Crystal & Symmetry & System & experimental value & Method & Remark & Result \\
\hline
MnO$_2$ (manganese oxide) & Fd$\bar{3}$m & neutral V$_{O}$ center, supercell size: 24 atoms, chemical potential limit: O-rich & - & GAM & not the ground state; doubtful: it includes the strain energy of another functional's geometry & energy of formation 2.28 eV \\
ScGe$_2$ (scandium germanide) & Cmcm & (100) slab, 3.9 Å thick film & - & PBEsol & - & average nearest-neighbor distance ⟨d$_{NN}$⟩ 2.589 Å; vertical distance between the film's topmost and bottommost nuclei 2.284 Å; shortest interatomic distance 2.524 Å \\
RbO$_4$Br & Pnma & - & - & HSE06 & - & computed E$_g$ 5.94 eV \\
Fe$_2$Ga$_2$S$_5$ (iron gallium sulfide) & P$\bar{3}$m1 & 2D sheet, thickness of 2 layers & - & HSE06 & not the ground state & net magnetic moment μ 0.89 μB/atom \\
K$_2$AuSb (potassium gold antimonide) & Cmcm & neutral Au$_{K}$ center, 32-site supercell, all Δμ = 0 relative to the elemental phases & - & PBEsol & - & energy of formation 0.91 eV \\
ordered FeSbSe$_{0.75}$S$_{0.25}$ & P1 & - & - & HSE06 & - & average volume per atom 17.2 Å³/atom \\
RhPt$_4$ intermetallic & R$\bar{3}$m & - & - & AM05 & - & average DOS within approximately ±0.2 eV of the Fermi level 1.834 states/eV per atom \\
HfRh4Ga3 & P4/mmm & Si substituting for Ga (site 2 of 3), 1 in 12 & - & HSE06 & - & substitution energy 0.45 eV \\
Ta$_3$TiMn$_8$Al$_4$ intermetallic & Pm$\bar{3}$m & - & - & PBEsol & - & average DOS within approximately ±0.4 eV of the Fermi level 0.754 states/eV per atom; spin polarization ratio near the Fermi energy -75.66 %; largest on-site spin moment 1.282 Bohr magnetons; E$_{MAE}$ (easy axis > 0) 0.000 meV/atom; volumetric magnetocrystalline anisotropy K$_{mc}$ (positive for easy axis, negative for easy plane) 0.000 MJ/m³; orbital moment m$_{orb}$ of the most strongly magnetic element 0.019 Bohr magnetons \\
HfTa4C5 & I4/mmm & (110) surface, 8.9 Å film & - & r²SCAN & - & computed E$_g$ 0.00 eV \\
FeBi2O6 & P42/mnm & Ti substituting for Bi, 1 in 8 & - & PBEsol & - & average DOS within approximately ±0.4 eV of the Fermi level 0.382 states/eV per atom; spin polarization ratio near the Fermi energy -19.47 %; net magnetic moment of the simulation cell (spin only) 8.629 Bohr magnetons; largest on-site spin moment 1.891 Bohr magnetons \\
Sc$_6$SiAs$_2$Se$_3$ & C2/m & neutral V$_{Se}$ center (site 2 of 2), 36-site supercell, all Δμ = 0 relative to the elemental phases & - & r²SCAN+SOC & doubtful: it includes the strain energy of another functional's geometry & energy of formation 4.42 eV \\
SnSi15 & Pmm2 & - & - & r²SCAN & - & a-axis length 3.897 Å; b lattice parameter 7.803 Å; unit cell dimension c 11.02 Å \\
NaO$_2$Cl & C2/c & (100) slab, 11.6 Å thick film & - & HSE06 & - & computed direct gap E$_g$,dir 4.622 eV \\
La$_2$ScPd$_4$Si$_3$ (lanthanum scandium palladium silicide) & P$\bar{4}$m2 & neutral V$_{La}$ center, supercell of 30 atoms & - & r²SCAN & - & average DOS within approximately ±0.4 eV of the Fermi level 0.572 states/eV per atom \\
Zr$_3$NbN$_4$ (zirconium niobium nitride) & R$\bar{3}$m & (11$\bar{2}$0) slab, 8.0 Å thick film & - & optB88-vdW & - & E$_{vac}$ − E$_F$ 3.39 eV \\
ScPdGa intermetallic & Pnma & (001) slab, 3.7 Å thick film & - & PBEsol+DMFT & - & largest long-lived d-shell local moment in the paramagnetic state 0.009 Bohr magnetons; max. d-shell μ$_{inst}$ 0.698 Bohr magnetons; quasiparticle mass renormalisation 1.004 \\
Sb$_2$SeTe$_2$ & P2$_1$/m & neutral V$_{Se}$ center, 40-site supercell, all Δμ = 0 relative to the elemental phases & - & rVV10 & - & energy of formation 1.41 eV \\
Ta$_3$Cu$_2$Al$_3$ intermetallic & P3m1 & - & - & r²SCAN+SOC & - & average DOS within approximately ±0.2 eV of the Fermi level 0.379 states/eV per atom \\
Mg$_4$RhCu intermetallic & I422 & (100) slab, 9.5 Å thick film & - & r²SCAN & - & surface energy 1.37 J/m² \\
SnGe$_5$ (tin germanide) & Pmm2 & neutral V$_{Sn}$ center, supercell size: 24 atoms, chemical potential limit: Sn-rich & - & PBEsol & - & energy of formation 2.21 eV \\
RuIr$_4$ intermetallic & I4/m & (100) slab, 12.1 Å thick film & - & MGGAC & - & average DOS within approximately ±0.2 eV of the Fermi level 1.060 states/eV per atom \\
BeP2 & C2/c & (001) surface, 11.2 Å film & - & HISS & - & computed direct gap E$_g$,dir 1.808 eV \\
NbRu2Al & Fm-3m & Li substituting for Al, 1 in 8 & - & r²SCAN & - & a-axis length 6.146 Å; average distance from the impurity site to the 8 nearest atoms 2.674 Å; change in cell volume per atom -0.413 % \\
ZrTa$_5$Ir$_2$ intermetallic & P$\bar{4}$m2 & - & - & PBEsol & - & average volume per atom 17.1 Å³/atom \\
ordered Sc$_4$Pt$_3$Sn$_{0.5}$Ge$_{0.5}$ & Fmm2 & - & - & PBEsol & - & average DOS within approximately ±0.4 eV of the Fermi level 0.673 states/eV per atom; Sc$_4$Pt$_3$Ge–Sc$_4$Pt$_3$Sn mixing energy (Pmm2 endmembers as reference) 4.538 meV/atom \\
CaGeO3 wollastonite & P-1 & - & formation enthalpy -1280 kJ/mol (298 K, thermochemical tables) & BEEF-vdW & doubtful: it includes the strain energy of another functional's geometry & ΔE$_f$ -2.39 eV per atom \\
In$_3$NSb$_2$ & I$\bar{4}$m2 & (100) slab, 8.4 Å thick film & - & r²SCAN+D3(BJ)-ATM & - & E$_{vac}$ − E$_F$ 4.38 eV \\
Mn$_3$Sn intermetallic & - & film, in (10$\bar{1}$0) orientation,, approx. thickness 9 Å, Pb instead of the outermost Sn & - & HSEsol & - & average DOS within approximately ±0.2 eV of the Fermi level 0.500 states/eV per atom; spin polarization ratio near the Fermi energy -20.39 %; largest on-site spin moment 3.826 Bohr magnetons \\
TiIrGe (titanium iridium germanide) & P$\bar{6}$m2 & (11$\bar{2}$0) slab, 8.5 Å thick film & - & r²SCAN+SOC & - & average DOS within approximately ±0.2 eV of the Fermi level 0.912 states/eV per atom \\
orthorhombic K$_2$O$_6$Si$_2$Zn & C222$_1$ & P$_\text{O}$ (site 4 of 4), 1 in 24 & - & PBEsol & - & computed maximum gap around the Fermi energy 2.115 eV; computed energy gap between occupied and unoccupied states 0.689 eV \\
Sn$_2$NbSe$_2$S$_4$ & C2/m & - & - & r²SCAN+D3(BJ) & - & average volume per atom 23.4 Å³/atom \\